| Formula | Symmetry | Case | expt. | Functional | Volume [Å^3/atom] |
|---|---|---|---|---|---|
| CsKAu2Se2 | Amm2 | - | - | PBEsol | 33 |
| yttrium niobate (YNbO4) | I4_1/amd | - | YNbO4 (C2/c): volume 12.36 Å³/atom (diffraction) | r2SCAN | 15 |
| ordered YTe0.5S0.5 | R3m | - | - | LDA | 23 |
| Sc2HfCdC | P4/mmm | - | - | PET-OMAD-S (machine-learned potential) | 18 |
| wurtzite SiGe | P63mc | at 1.5 GPa | - | Tersoff (force field) | 21 |
| ThSi2-type yttrium disilicide | - | ε_[100] = +3%, uniaxial | unstrained YSi2 (P6/mmm): volume 17.53 Å³/atom (diffraction) | r2SCAN+D3(BJ)-ATM+SOC | 19 |
| Ag3PSe4 | P-43m | - | - | r2SCAN | 25 |
| quartz (silicon dioxide) | P3_221 | ε_[0001] = +1%, uniaxial | unstrained SiO2 (P3221): volume 12.58 Å³/atom (298 K, diffraction) | non-SCC DFTB (tight binding) | 12 |
| Hf2VW | Fm-3m | - | - | PET-OMat-S (machine-learned potential) | 19 |
| Ca6SeS4 | C2/m | - | - | r2SCAN | 26 |
| Ti2NbIr | P42/mmc | - | - | r2SCAN | 16 |
| MgZrIrIn | F-43m | - | - | PET-OMat-S (machine-learned potential) | 18 |
| Ti2Rh | I4/mmm | ε_[001] = -1%, uniaxial | - | revTPSS | 15 |
| CdGa2HfO6 | P-3m1 | - | - | r2SCAN+D3(BJ) | 12 |
| Ba2LaHfO6 | C2/m | - | - | HSEsol | 16 |
| LaSc3 | Cmmm | - | - | r2SCAN | 27 |
| SrMg5P4 | P-3m1 | - | - | PBEsol | 21 |
| Ni3SnN | Pm-3m | +1.5% biaxial strain in the (111) plane | - | HSE06 | 12 |
| InAl2P3 | Imm2 | -1.2% biaxial strain in the (001) plane | - | r2SCAN | 22 |
| HfZrS3Te | P3m1 | (0001) in-plane biaxial strain of +0.75% | - | optB86b-vdW | 24 |
| SrIrAl4Si2 | P4/mmm | - | - | r2SCAN | 18 |
| Hg5Se4Te | R3m | - | - | LDA | 29 |
| cubic zinc sulphide | - | (110) in-plane biaxial strain of -1% | unstrained ZnS (F-43m): volume 19.09 Å³/atom (diffraction) | r2SCAN | 19 |
| KCdAs | P4/nmm | - | - | r2SCAN | 28 |